Q: What does GFN1-xTB (tight binding) give for ordered Sn0.25Si0.75 (P3m1, trigonal) (uniaxial [11-20] strain of +1.6%, laterally clamped)?
A: The min. optical phonon freq. at Γ (imag. as negative) is 56.78 cm-1.

Q: What does SevenNet-0 (machine-learned potential) give for a two-dimensional (2D) nanosheet of HfSSe (uniaxial ε = +0.8% along the shortest lattice translation)?
A: The min. optical phonon freq. at Γ (imag. as negative) is 51.45 cm-1.

Q: What does DFT-PBEsol give for Pb2TiO4 (I4/mmm, tetragonal)?
A: The min. optical phonon freq. at Γ (imag. as negative) is -110.9 cm-1 and the average ε_∞ is 8.601.

Task: estimate the PET-OMat-S (machine-learned potential) result for CdPb3SeTe3 (P4/mmm, tetragonal).
Answer: min. optical phonon freq. at Γ (imag. as negative) -78.00 cm-1

Q: What does PET-OMAD-S+D3(BJ) (machine-learned potential) give for HfPtS2Se2 (Pm, monoclinic)?
A: The min. optical phonon freq. at Γ (imag. as negative) is 78.26 cm-1.

Q: What does PBE+D3(BJ) give for SeS2 (C2)?
A: The min. optical phonon freq. at Γ (imag. as negative) is 80.79 cm-1 and the average ε_∞ is 8.920.

Task: estimate the DFT (r2SCAN) result for Sr2PdO3 (Immm) (+3.6% biaxial strain in the (001) plane).
Answer: min. optical phonon freq. at Γ (imag. as negative) 43.51 cm-1

Task: estimate the DFT-PBEsol result for cubic perovskite lead titanium oxide (Pm-3m starting model).
Answer: min. optical phonon freq. at Γ (imag. as negative) -149.4 cm-1, average ε_∞ 8.640, mean long-wavelength refractive index 2.939 and birefringence (n_e − n_o) 0.000
In the lab, PbTiO3 (P4mm) shows an electronic permittivity of 7 (300 K) and a refractive index of 2.668 (ceramic, at 633 nm, 300 K, ellipsometry).

Task: estimate the Stillinger-Weber (force field) result for cubic zinc(II) sulfide (+3% biaxial strain parallel to (001)).
Answer: min. optical phonon freq. at Γ (imag. as negative) 459.3 cm-1

Q: What does DFT-PBEsol give for cubic antiperovskite lithium oxide chloride (+2.25% biaxial strain parallel to (111), zero out-of-plane strain)?
A: The min. optical phonon freq. at Γ (imag. as negative) is 125.2 cm-1 and the average ε_∞ is 3.208.

Task: estimate the PET-OMAD-S (machine-learned potential) result for GaTaCGe (R3m, rhombohedral).
Answer: min. optical phonon freq. at Γ (imag. as negative) 38.40 cm-1

Task: estimate the SevenNet-0+D3(BJ) (machine-learned potential) result for BaFBr (F-43m, cubic) (4 GPa).
Answer: min. optical phonon freq. at Γ (imag. as negative) 102.0 cm-1

Q: What does rev-vdW-DF2 give for CdCl2 (cadmium(II) chloride) (R-3m, rhombohedral) (-0.75% biaxial strain parallel to (0001))?
A: The min. optical phonon freq. at Γ (imag. as negative) is 127.9 cm-1.

Q: What does PET-MAD-S 1.6 (machine-learned potential) give for NbSi4C5 (P3m1, trigonal)?
A: The min. optical phonon freq. at Γ (imag. as negative) is 101.3 cm-1.

Task: estimate the SevenNet-0 (machine-learned potential) result for Ag3Pd3Sn2 (Pm).
Answer: min. optical phonon freq. at Γ (imag. as negative) 39.88 cm-1

Task: estimate the SevenNet-l3i5+D3(BJ) (machine-learned potential) result for YInGa2O6 (P-3m1, trigonal).
Answer: min. optical phonon freq. at Γ (imag. as negative) 88.99 cm-1

Q: What does SevenNet-0+D3(BJ) (machine-learned potential) give for InS (indium(II) sulfide) (C2/m, monoclinic) (cell parameters taken from InSe)?
A: The min. optical phonon freq. at Γ (imag. as negative) is 58.47 cm-1.

Task: estimate the SevenNet-l3i5 (machine-learned potential) result for Co2WCrO8 (P2, monoclinic).
Answer: min. optical phonon freq. at Γ (imag. as negative) 118.6 cm-1

Task: estimate the DFT (r2SCAN) result for trigonal caesium antimony bromide (P-3m1, trigonal).
Answer: min. optical phonon freq. at Γ (imag. as negative) 20.63 cm-1

Task: estimate the DFT-PBEsol result for tetragonal LaOF (P4/nmm).
Answer: min. optical phonon freq. at Γ (imag. as negative) 125.5 cm-1, average ε_∞ 3.642, mean long-wavelength refractive index 1.909 and birefringence (n_e − n_o) -0.114

Task: estimate the SevenNet-0 (machine-learned potential) result for baddeleyite (zirconium oxide).
Answer: min. optical phonon freq. at Γ (imag. as negative) 105.7 cm-1

Task: estimate the PET-OMAD-S (machine-learned potential) result for Hf2TiCN2 (P3m1, trigonal).
Answer: min. optical phonon freq. at Γ (imag. as negative) 107.2 cm-1

Q: What does EAM (force field) give for hcp magnesium metal (+1% biaxial strain parallel to (0001))?
A: The min. optical phonon freq. at Γ (imag. as negative) is 144.5 cm-1.

Q: What does WC give for Ru (ruthenium metal) (2 GPa)?
A: The min. optical phonon freq. at Γ (imag. as negative) is 198.2 cm-1.

Q: What does PET-OMat-S (machine-learned potential) give for ordered TaAs1.5P0.5 (Cm, monoclinic) (uniaxial [001] strain of +1%)?
A: The min. optical phonon freq. at Γ (imag. as negative) is 121.4 cm-1.

Task: estimate the MACE-MPA-0 (machine-learned potential) result for MnCoPd6 (P4/mmm, tetragonal).
Answer: min. optical phonon freq. at Γ (imag. as negative) 90.91 cm-1

Task: estimate the DFT-PBEsol result for YSc2Ga3N6 (C2/m).
Answer: min. optical phonon freq. at Γ (imag. as negative) -186.1 cm-1

Q: What does GFN1-xTB (tight binding) give for SnGe4Si (P3m1, trigonal) (-0.75% biaxial strain parallel to (11-20))?
A: The min. optical phonon freq. at Γ (imag. as negative) is 33.82 cm-1.

Q: What does DFT (r2SCAN) give for rutile TiO2 (P42/mnm)?
A: The min. optical phonon freq. at Γ (imag. as negative) is 76.95 cm-1.

Q: What does MACE-MPA-0 (machine-learned potential) give for MnRu3Pt2Pd2 (Pmmm, orthorhombic) (remark: not the ground state)?
A: The min. optical phonon freq. at Γ (imag. as negative) is 88.67 cm-1.

Task: estimate the DFT (r2SCAN) result for CdBe4S3Se2 (R3m, rhombohedral).
Answer: min. optical phonon freq. at Γ (imag. as negative) 46.32 cm-1, average ε_∞ 5.398, mean long-wavelength refractive index 2.323 and birefringence (n_e − n_o) 0.073

Task: estimate the PET-MAD-S 1.6 (machine-learned potential) result for W2Mo (P-3m1, trigonal).
Answer: min. optical phonon freq. at Γ (imag. as negative) 159.7 cm-1